Computed values

TiMo3S4Te4 (space group No. 156) (+1% strain applied along the [11-20] axis) was studied in N12-SX, where its density of states within about 0.4 eV of the Fermi energy equals 0.192 states/eV per atom.
ordered Ga0.5Al0.5Sb (space group No. 11) was studied in r2SCAN-L, where its V/N equals 30 Å³/atom.
Within PET-MAD-S 1.6 (machine-learned potential), In2C3N6 (space group No. 155) is found to have a G_VRH of 23.46 GPa, a Young's modulus (Voigt–Reuss–Hill average) of 64.14 GPa, a stiffness matrix element C11 of 82.43 GPa, a stiffness matrix element C12 of 44.84 GPa, a stiffness matrix element C13 of 85.62 GPa and a stiffness matrix element C33 of 301.8 GPa.
Within HSE06, Hf2PtSSe5 (space group No. 156) (remark: doubtful: it includes the strain energy of another functional's geometry) is found to have a ΔE_f of -1.2 eV atom⁻¹.
RbBrF (space group No. 139) was studied in N12, where its V/N equals 27 Å³/atom.
Hf2ZrWN4 (space group P3m1) was studied in r2SCAN, where its calculated E_gap equals 0.0 eV.
AlB3SbAs3 (space group No. 6) was studied in r2SCAN, where its calculated E_gap equals 0.7 eV.
Within WC, cubic rhenium trioxide (at 6 GPa) is found to have a calculated E_gap of 0.0 eV. In the lab, ReO3 (Pm-3m) at ambient pressure shows a band gap of 0 eV (a metal, no gap).
PtAg5 (space group No. 189) was studied in PBEsol, where its V/N equals 16 Å³/atom.
Within HISS, Sb2SnSe5 (space group No. 1) (-1.6% (001) biaxial strain) is found to have a calculated E_gap of 2.4 eV.
ordered InAl0.5Ga0.5BN3 (space group No. 1) (at 4.5 GPa) was studied in r2SCAN, where its longest Al bond length in the first coordination shell equals 1.940 Å and its volume change equals -2.691 %.
ordered Mg0.4Hg0.4Zn0.2Te (space group No. 160) was studied in BLYP+D3, where its V/N equals 33 Å³/atom.
AgZnVO4 (space group No. 82) ((100) in-plane biaxial strain of +1.6%, no out-of-plane cell relaxation) was studied in HSE06, where its calculated lowest direct bandgap equals 4.223 eV, its energy relative to the unstrained structure equals 3.162 meV per atom and its average in-plane normal stress (+ tensile, − compressive) equals 1.972 GPa.
Within PBEsol, Ca2PtPd (space group No. 225) is found to have a ΔE_f of -0.7 eV atom⁻¹.
Within r2SCAN, CaNiO2 (space group No. 63) is found to have a magnetic moment of 0.0 μB per atom.
BaPtNi (space group Imma) was studied in r2SCAN+rVV10, where its V/N equals 19 Å³/atom.